{"formula": "Bi3CuAuCo", "sg": "P-3m1, trigonal", "case": "(11-20) plane strained biaxially by -2.4%", "xc": "r²SCAN", "density of electronic states g(E) within roughly 0.4 eV on either side of the Fermi level [states/eV per atom]": 0.594, "strain-induced change in total energy [meV atom⁻¹]": 9.674, "average in-plane stress (σxx + σyy)/2 (tensile > 0) [GPa]": -3.014}
{"formula": "C4H10Br2CuN10", "sg": "P-1, triclinic", "case": "at 4 gigapascals", "xc": "HSEsol", "computed E_gap [eV]": 2.9}
{"formula": "Ga3Te2Se2", "sg": "C2/m, monoclinic", "xc": "r2SCAN+rVV10", "formation energy per atom [eV atom⁻¹]": -0.4}
{"formula": "ordered Cd0.75Zn0.25Se0.625Te0.375", "sg": "P3m1, trigonal", "case": "shear strain of +2.25% between the [0001] and [1-100] directions", "xc": "GGA-PBEsol", "remark": "doubtful: the gap is so narrow that the bands may be crossed or inverted", "computed smallest valence-to-conduction band gap at the same k-point [eV]": 0.026}
{"formula": "CeOBiS2", "sg": "P4/nmm, tetragonal", "xc": "rev-vdW-DF2", "net spin moment [μB per atom]": 0.1}
{"formula": "Na2CrO4", "sg": "R-3", "observed": "Na2CrO4 (Cmcm): volume 13.84 Å³/atom (diffraction)", "xc": "GGA-PBEsol", "cell volume per atom [Å3/atom]": 15}
{"formula": "TiSiO4", "sg": "Cmmm, orthorhombic", "xc": "GGA-PBEsol", "remark": "without LO-TO splitting", "highest Γ-point phonon frequency [cm⁻¹]": 849}
{"formula": "rhombohedral As", "case": "under biaxial strain of +2.4% in the (0001) plane, other dimensions fixed", "observed": "unstrained As (grey amorphous): band gap 1.2 eV (300 K)", "xc": "B3PW91", "computed E_gap [eV]": 0.0}
{"formula": "PdPt3Hf4", "sg": "Pm, monoclinic", "xc": "r²SCAN", "density of electronic states g(E) within roughly 0.2 eV on either side of the Fermi level [states/eV per atom]": 0.458, "shear modulus (VRH average) [GPa]": 57.87, "E_VRH [GPa]": 157.0, "ν_VRH": 0.357, "longitudinal sound speed in the polycrystalline material [km s⁻¹]": 4.069, "polycrystalline transverse sound velocity [km s⁻¹]": 1.921}
{"formula": "Ba7Sb3N2", "sg": "I4/mmm, tetragonal", "case": "at 4.5 gigapascals", "xc": "r²SCAN", "cell volume per atom [Å3/atom]": 32}
{"formula": "In4NP2As", "sg": "Pm, monoclinic", "xc": "r²SCAN", "shear modulus (VRH average) [GPa]": 34.17, "E_VRH [GPa]": 88.86, "ν_VRH": 0.300, "empirical Vickers hardness estimate [GPa]": 5.159, "longitudinal sound speed in the polycrystalline material [km s⁻¹]": 4.707, "polycrystalline transverse sound velocity [km s⁻¹]": 2.514}
{"formula": "SrSiTaVO8", "sg": "P3, trigonal", "xc": "GGA-PBEsol", "formation energy per atom [eV atom⁻¹]": -2.7}
{"formula": "Al4GaInSb2As4", "sg": "C2/m, monoclinic", "xc": "vdW-DF-cx", "density of electronic states g(E) within roughly 0.4 eV on either side of the Fermi level [states/eV per atom]": 0.423}
{"formula": "MgHfZnCd", "sg": "Pmmm", "xc": "vdW-DF-cx", "density of electronic states g(E) within roughly 0.4 eV on either side of the Fermi level [states/eV per atom]": 0.432}
{"formula": "Ti6C3N2", "sg": "C2/m", "xc": "GFN1-xTB (tight binding)", "shear modulus (VRH average) [GPa]": 95.85, "E_VRH [GPa]": 253.3, "ν_VRH": 0.321, "longitudinal sound speed in the polycrystalline material [km s⁻¹]": 8.445, "polycrystalline transverse sound velocity [km s⁻¹]": 4.335, "θD from elastic constants [K]": 662.3}
{"formula": "hematophanite (Fe3Pb4O8Cl)", "case": "at 3 gigapascals", "observed": "Fe3Pb4O8Cl (P4/mmm): ordered moment 3.94 μB (for Fe, at 10 K, by neutron diffraction, on a powder)", "xc": "GGA-PBEsol", "density of electronic states g(E) within roughly 0.4 eV on either side of the Fermi level [states/eV per atom]": 0.409, "electron spin polarization in an energy window around EF [%]": -67.05, "highest spin magnetic moment among all atomic sites [μB]": 3.479}
{"formula": "Al2Rh3Pt3", "sg": "Pmmm, orthorhombic", "xc": "GGA-PBEsol", "density of electronic states g(E) within roughly 0.2 eV on either side of the Fermi level [states/eV per atom]": 0.715, "shear modulus (VRH average) [GPa]": 112.1, "E_VRH [GPa]": 292.5, "ν_VRH": 0.305, "longitudinal sound speed in the polycrystalline material [km s⁻¹]": 5.332, "polycrystalline transverse sound velocity [km s⁻¹]": 2.826}
{"formula": "InRh6Ir", "sg": "P4/mmm, tetragonal", "xc": "OFR2", "reflectance at 589 nm [%]": 76.47, "n(589 nm)": 2.399, "k at 589 nm": 5.406, "n(193 nm)": 0.947, "k at 193 nm": 1.827}
{"formula": "SnSc2Te", "sg": "I-42d, tetragonal", "xc": "r²SCAN", "hole effective mass mh* harmonically averaged over directions [m_e]": 0.884}
{"formula": "Nb2TiPtS8", "sg": "P3m1, trigonal", "case": "at 4.5 gigapascals", "xc": "HSE06+D3(BJ)", "density of electronic states g(E) within roughly 0.4 eV on either side of the Fermi level [states/eV per atom]": 0.277}
{"formula": "Cu2NiCo3", "sg": "P4mm, tetragonal", "case": "under biaxial strain of +1% in the (001) plane, other dimensions fixed", "xc": "GGA-PBEsol", "remark": "doubtful", "strain-induced change in total energy [meV atom⁻¹]": 2.812}
{"formula": "GeF4", "sg": "C2/c, monoclinic", "xc": "HSE06+D3", "computed smallest valence-to-conduction band gap at the same k-point [eV]": 8.343}
{"formula": "Zr2Ir2Al3Ga", "sg": "Cm", "case": "+3% biaxial strain in the (010) plane, other dimensions held", "xc": "r²SCAN", "computed E_gap [eV]": 0.0}
{"formula": "Cr3Si", "sg": "Fm-3m, cubic", "observed": "Cr3Si (Pm-3n): shear modulus 137 GPa, Young's modulus 351 GPa", "xc": "GGA-PBEsol", "density of electronic states g(E) within roughly 0.2 eV on either side of the Fermi level [states/eV per atom]": 0.873, "mean Fermi speed [10⁵ m/s]": 2.926, "electron spin polarization in an energy window around EF [%]": -2.04, "shear modulus (VRH average) [GPa]": 93.27, "E_VRH [GPa]": 246.8, "elastic tensor component C11 [GPa]": 300.9}